Calculated properties

- NaLiV2O4 (P-3m1): PBE (remark: without LO-TO splitting) highest zone-center phonon 744 cm-1
- ZrTi3Si4 (Pm): PET-MAD-S 1.6 (machine-learned potential) (remark: without LO-TO splitting) highest zone-center phonon 436 cm-1
- BiVO4 (bismuth vanadate) (Cmmm): PET-OMat-S (machine-learned potential) (remark: without LO-TO splitting) highest zone-center phonon 648 cm-1 [measured: BiVO4 (monoclinic scheelite (clinobisvanite), C2/c): highest zone-centre phonon 826 cm⁻¹ (powder, Raman spectroscopy)]
- TaNbW5Mo (R3m): SevenNet-l3i5 (machine-learned potential) (remark: without LO-TO splitting) highest zone-center phonon 188 cm-1